Computed values

We ran GGA-PBE on NaLiSiH6 (F-43m) (remark: without LO-TO splitting) and found that its highest zone-center phonon frequency is 1898 cm-1.

We ran PET-OMat-S (machine-learned potential) on hexagonal InP (indium monophosphide) (P63mc, #186) (cell parameters taken from InAs) (remark: without LO-TO splitting) and found that its highest zone-center phonon frequency is 267 cm-1. When unstrained InP (zincblende, F-43m) is measured, the highest zone-centre phonon is 308.2 cm⁻¹ (4.2 K, quoted from earlier work).

When rhombohedral MgTiO3 (magnesium titanium trioxide) (R3m, #160) is calculated with rigid-ion Morse (force field) (remark: without LO-TO splitting), the highest zone-center phonon frequency is 788 cm-1. In the lab, MgTiO3 (R-3) shows a highest zone-centre phonon of 714 cm⁻¹ (powder, 293 K, Raman spectroscopy).

We ran r²SCAN on galena (lead monosulfide) (remark: without LO-TO splitting) and found that its highest zone-center phonon frequency is 47 cm-1. When PbS (Fm-3m) is measured, the highest zone-centre phonon is 65.04 cm⁻¹ (300 K, zone-centre TO phonon).

When tetragonal K3Ta2NbO9 (P4/mmm, #123) (under +6.75% shear between [100] and [001]) is calculated with GGA-PBEsol (remark: without LO-TO splitting), the highest zone-center phonon frequency is 824 cm-1.

We ran GGA-PBEsol on anatase-type ZrO2 (I41/amd) (remark: without LO-TO splitting) and found that its highest zone-center phonon frequency is 614 cm-1. Experimentally, ZrO2 (monoclinic, P21/c) has a highest zone-centre phonon of 753 cm⁻¹ (powder, Raman spectroscopy).

We ran PET-OMAD-S (machine-learned potential) on tetragonal Bi2InN3 (I4/mmm, #139) (remark: without LO-TO splitting) and found that its highest zone-center phonon frequency is 499 cm-1.

We ran GFN1-xTB (tight binding) on InGaP2 (P3m1) (remark: without LO-TO splitting) and found that its highest zone-center phonon frequency is 341 cm-1. As measured, InGaP2 (alloy, F-43m) has a highest zone-centre phonon of 372 cm⁻¹ (infrared transmission).

When naquite (iron monosilicide) (uniaxial strain ε = -1.6% along [111]) is calculated with SevenNet-0 (machine-learned potential) (remark: without LO-TO splitting), the highest zone-center phonon frequency is 411 cm-1. When unstrained FeSi (cubic B20, P213) is measured, the highest zone-centre phonon is 436 cm⁻¹ (Raman scattering).

When WZ aluminium arsenide (cell parameters taken from GaAs) is calculated with GGA-PBE (remark: without LO-TO splitting), the highest zone-center phonon frequency is 343 cm-1. As measured, unstrained AlAs (zinc blende, F-43m) has a highest zone-centre phonon of 363 cm⁻¹ (Raman).

We ran GGA-PBE on InSb (indium monoantimonide) (uniaxial strain ε = -1% along [001]) (remark: without LO-TO splitting) and found that its highest zone-center phonon frequency is 167 cm-1. Experiment gives unstrained InSb (zincblende, F-43m) a highest zone-centre phonon of 179.6 cm⁻¹ (300 K, polarized micro-Raman).

We ran GGA-PBEsol on InGa3Al2P6 (P-4m2) (-1% biaxial strain in the (110) plane) (remark: without LO-TO splitting) and found that its highest zone-center phonon frequency is 459 cm-1.

When ZnCdAl (P4mm) is calculated with GGA-PBEsol (remark: without LO-TO splitting), the highest zone-center phonon frequency is 278 cm-1.

We ran PET-MAD-S 1.6 (machine-learned potential) on tetragonal Cu3F2Br4 (I4/mmm, #139) (remark: without LO-TO splitting) and found that its highest zone-center phonon frequency is 568 cm-1.

We ran GGA-PBEsol on a sheet of Sb2Te3 (+1.5% biaxial strain in its plane) (remark: without LO-TO splitting) and found that its highest zone-center phonon frequency is 172 cm-1.

When tetragonal ordered Mg0.5Zn0.5O (P4/mmm, #123) (uniaxial [100] strain of +2%, laterally clamped) is calculated with rigid-ion Morse (force field) (remark: without LO-TO splitting), the highest zone-center phonon frequency is 650 cm-1.

We ran GGA-PBEsol on GeSi3 (P-4m2) (remark: without LO-TO splitting) and found that its highest zone-center phonon frequency is 486 cm-1. Experiment gives Si0.75Ge0.25 (diamond-type random alloy, Fd-3m) a highest zone-centre phonon of 502 cm⁻¹ (film, 300 K, Raman scattering).

We ran GFN1-xTB (tight binding) on monoclinic ordered Sn0.1Si0.4Ge0.5 (Cm, #8) (remark: without LO-TO splitting) and found that its highest zone-center phonon frequency is 345 cm-1.

When δ-tungsten mononitride (P-6m2, #187) is calculated with AM05 (remark: without LO-TO splitting), the highest zone-center phonon frequency is 486 cm-1.

When orthorhombic Au4PbSiP2Bi2 (Amm2, #38) is calculated with PET-OMat-S (machine-learned potential) (remark: without LO-TO splitting), the highest zone-center phonon frequency is 359 cm-1.

We ran r²SCAN on rhombohedral InGa3AlP5 (R3m, #160) (remark: without LO-TO splitting) and found that its highest zone-center phonon frequency is 459 cm-1.

When tetragonal ordered Hg0.5Zn0.5Te (P-4m2, #115) (uniaxial strain ε = -4.5% along [001]) is calculated with GGA-PBE (remark: without LO-TO splitting), the highest zone-center phonon frequency is 162 cm-1.

When trigonal GaAl2N2As (P3m1, #156) is calculated with PET-OMat-S (machine-learned potential) (remark: without LO-TO splitting), the highest zone-center phonon frequency is 610 cm-1.

We ran GGA-PBEsol on Pb2NI (R-3m) (remark: without LO-TO splitting) and found that its highest zone-center phonon frequency is 295 cm-1.

We ran GFN1-xTB (tight binding) on c-titanium disulphide (+2.25% biaxial strain in (001), no Poisson relaxation) (remark: without LO-TO splitting) and found that its highest zone-center phonon frequency is 323 cm-1.

We ran MEAM (force field) on 4H-carborundum (ε_biax = +2.25% in the (0001) plane) (remark: without LO-TO splitting) and found that its highest zone-center phonon frequency is 1157 cm-1. Measurements on unstrained SiC (3-layer polytype, F-43m) find a highest zone-centre phonon of 795 cm⁻¹ (Raman).

When Pb2WO5 (C2/m) is calculated with r²SCAN (remark: without LO-TO splitting), the highest zone-center phonon frequency is 946 cm-1. In experiments on Pb2WO5 (C2/m), the highest zone-centre phonon is 923 cm⁻¹ (powder, Raman and infrared spectroscopy).

When Pb3Si2C3 (Amm2) is calculated with GGA-PBE (remark: without LO-TO splitting), the highest zone-center phonon frequency is 1209 cm-1.

When rhombohedral ordered InP0.5As0.5 (R3m, #160) is calculated with GGA-PBEsol (remark: without LO-TO splitting), the highest zone-center phonon frequency is 303 cm-1.

We ran GGA-PBEsol on wurtzite cadmium(II) selenide (P63mc, #186) (ε_biax = +1.5% in the (0001) plane) (remark: without LO-TO splitting) and found that its highest zone-center phonon frequency is 183 cm-1.

When tetragonal BaSrRhO4 (I4mm, #107) is calculated with MACE-MPA-0 (machine-learned potential) (remark: without LO-TO splitting), the highest zone-center phonon frequency is 482 cm-1.

We ran PET-MAD-S 1.6+D3(BJ) (machine-learned potential) on InScN2 (C2/m) (remark: without LO-TO splitting) and found that its highest zone-center phonon frequency is 621 cm-1.